{"formula": "delta-TiH2", "sg": "Fm-3m", "xc": "PET-OMat-S (machine-learned potential)", "cell volume per atom [A^3/atom]": 7.2, "experiment": "volume 7.25 Å³/atom (diffraction)"}
{"formula": "Ag₂Cu₃PdSn₂", "sg": "Pm", "xc": "DFT (PBE)", "cell volume per atom [A^3/atom]": 16.5}
{"formula": "NbO₈TiV₂", "sg": "Cmmm", "case": "-1.5% (001) biaxial strain", "xc": "DFT (PBEsol)", "cell volume per atom [A^3/atom]": 10.2}
{"formula": "K4BeP2", "sg": "R-3m", "xc": "DFT (PBE)", "cell volume per atom [A^3/atom]": 32.7, "experiment": "volume 32.36 Å³/atom (diffraction)"}